1. Nb2 Pt1 Se6 [#12]: r2SCAN+D3(BJ) density of states within about 0.2 eV of the Fermi energy 0.174 states/eV per atom
2. Al2 Cd3 Sr1 [#191]: DFT-PBEsol density of states within about 0.2 eV of the Fermi energy 0.353 states/eV per atom
3. 2H-tantalum(IV) selenide, +1.2% uniaxial deformation along [1-100]: rev-vdW-DF2 density of states within about 0.2 eV of the Fermi energy 0.824 states/eV per atom
4. Sc4BiSe3 [I4/mmm]: BEEF-vdW density of states within about 0.2 eV of the Fermi energy 0.611 states/eV per atom
5. P1 Y2 [#129]: hybrid DFT (HSE06) density of states within about 0.2 eV of the Fermi energy 0.532 states/eV per atom, Hill-averaged shear modulus G_H 55.88 GPa, Hill Young's modulus E_H 135.3 GPa, elastic stiffness c11 136.4 GPa, elastic stiffness c12 45.78 GPa, elastic stiffness c13 36.73 GPa
6. Cu3 Ni4 Zn1 [#139]: LAK (remark: doubtful: the average over energy may be far from the value at the Fermi level itself, and can even change the other way) density of states within about 0.2 eV of the Fermi energy 1.179 states/eV per atom
7. Ba1 Ir1 O6 Si1 [#149], lattice parameters set to BaIrGeO6 values: DFT (r2SCAN) density of states within about 0.2 eV of the Fermi energy 0.196 states/eV per atom, spin polarization near the Fermi level 60.11 %, maximum local spin moment 1.500 μ_B
8. Fe1 Mn4 Ni4 Pt1 [#99], (001) in-plane biaxial strain of +1.6%: OFR2 density of states within about 0.2 eV of the Fermi energy 0.749 states/eV per atom, spin polarization near the Fermi level -28.16 %, maximum local spin moment 3.585 μ_B
9. Ge1 Nb1 Ru1 [#187]: DFT (r2SCAN) density of states within about 0.2 eV of the Fermi energy 0.472 states/eV per atom, mean carrier speed at the Fermi energy 5.952 10⁵ m/s, Hill-averaged shear modulus G_H 90.46 GPa, Hill Young's modulus E_H 239.0 GPa, elastic stiffness c11 400.4 GPa, elastic stiffness c12 224.2 GPa
10. Au2CuIn [I-4m2]: r2SCAN+SOC density of states within about 0.2 eV of the Fermi energy 0.286 states/eV per atom, mean carrier speed at the Fermi energy 10.53 10⁵ m/s
11. Ni4 Ti1 Zr3 [#47]: WC density of states within about 0.2 eV of the Fermi energy 1.101 states/eV per atom
12. Mn1 Si1 Zn1 [#129]: hybrid DFT (HSE06) (remark: not the ground state; doubtful: the cell isn't fully relaxed) density of states within about 0.2 eV of the Fermi energy 0.312 states/eV per atom, spin polarization near the Fermi level -29.34 %, maximum local spin moment 3.973 μ_B
13. Al3 In1 N3 Sb1 [#8]: hybrid DFT (HSE06) density of states within about 0.2 eV of the Fermi energy 0.114 states/eV per atom
14. L12 Pt3Ga, applied [110]–[001] shear of +6.75%: mBEEF density of states within about 0.2 eV of the Fermi energy 0.546 states/eV per atom, mean carrier speed at the Fermi energy 3.769 10⁵ m/s, energy relative to the unstrained structure 25.70 meV per atom, stress in shear 8.327 GPa
15. Fe1 Hf1 Ni1 Si2 [#119]: r2SCAN-L density of states within about 0.2 eV of the Fermi energy 0.543 states/eV per atom
16. Fe1 Ge1 Hf2 [#63]: DFT-PBEsol density of states within about 0.2 eV of the Fermi energy 0.509 states/eV per atom, spin polarization near the Fermi level 5.91 %, maximum local spin moment 0.646 μ_B
17. Mo1 Ta6 [#139], P = 6 GPa: hybrid DFT (HSE06) density of states within about 0.2 eV of the Fermi energy 0.906 states/eV per atom
18. TiCo2Si6 [P-3m1], -3% biaxial strain in the (11-20) plane: hybrid DFT (HSE06) density of states within about 0.2 eV of the Fermi energy 0.253 states/eV per atom
19. Mo2 Se4 Sn1 Te2 [#156]: r2SCAN+rVV10 density of states within about 0.2 eV of the Fermi energy 0.164 states/eV per atom
20. Ge4 Sc1 Ti1 Zr4 [#83], lattice parameters set to ScZr4TiSi4 values: r2SCAN+SOC density of states within about 0.2 eV of the Fermi energy 0.847 states/eV per atom
21. Mn3 N1 Sn1 [#63]: HISS (remark: doubtful: it relaxed to a cell whose proportions differ from the given one's by over 8%) density of states within about 0.2 eV of the Fermi energy 0.174 states/eV per atom, spin polarization near the Fermi level 59.75 %, maximum local spin moment 4.226 μ_B; vs experiment: Mn3 N1 Sn1 (Pm-3m): ordered moment 2.5 μB (powder, for Mn, 250 K, neutron diffraction)
22. Bi1 Ir1 Ti6 [#200], P = 1.5 GPa: vdW-DF-cx density of states within about 0.2 eV of the Fermi energy 1.126 states/eV per atom
23. Cu1 Rh4 Sc5 [#123], applied [100]–[001] shear of +3%: vdW-DF-C09 density of states within about 0.2 eV of the Fermi energy 0.439 states/eV per atom
24. B2 PdAl, +0.5% uniaxial deformation along [111]: hybrid DFT (HSE06) density of states within about 0.2 eV of the Fermi energy 0.259 states/eV per atom, mean carrier speed at the Fermi energy 12.73 10⁵ m/s, energy relative to the unstrained structure 0.232 meV per atom, uniaxial stress (+ tensile, − compressive) 0.924 GPa
25. Ti2CuAl2 [I4mm], -2% biaxial strain in the (001) plane: DFT-PBEsol density of states within about 0.2 eV of the Fermi energy 0.684 states/eV per atom, energy relative to the unstrained structure 5.541 meV per atom, average in-plane stress (tensile positive) -3.018 GPa
26. Al1 Ba3 Ge1 Sn2 [#44], -1.5% uniaxial deformation along [100]: r2SCAN+D3(BJ) density of states within about 0.2 eV of the Fermi energy 0.476 states/eV per atom, energy relative to the unstrained structure 1.672 meV per atom, uniaxial stress (+ tensile, − compressive) -0.982 GPa
27. TiW2Al5 [P4/mmm]: TPSS density of states within about 0.2 eV of the Fermi energy 0.599 states/eV per atom
28. Hf3 Sn1 [#223]: HSE12s density of states within about 0.2 eV of the Fermi energy 0.931 states/eV per atom
29. Pt2 S4 Ta1 Te2 [#12], (001) in-plane biaxial strain of +1.5%: DFT-PBEsol density of states within about 0.2 eV of the Fermi energy 0.554 states/eV per atom, energy relative to the unstrained structure 3.797 meV per atom, average in-plane stress (tensile positive) 1.927 GPa
30. Ca1 Fe2 Si2 [#139], -1% uniaxial deformation along [001]: DFT (LDA) density of states within about 0.2 eV of the Fermi energy 0.829 states/eV per atom, maximum local spin moment 0.000 μ_B
31. Fe1 Ge4 La2 [#38]: DFT-PBEsol density of states within about 0.2 eV of the Fermi energy 0.656 states/eV per atom, spin polarization near the Fermi level -22.57 %, maximum local spin moment 1.362 μ_B
32. Ge2 Ni2 Pd1 W1 [#99], applied [110]–[001] shear of +3.38%: DFT-PBEsol density of states within about 0.2 eV of the Fermi energy 0.771 states/eV per atom, energy relative to the unstrained structure 2.448 meV per atom, stress in shear 1.728 GPa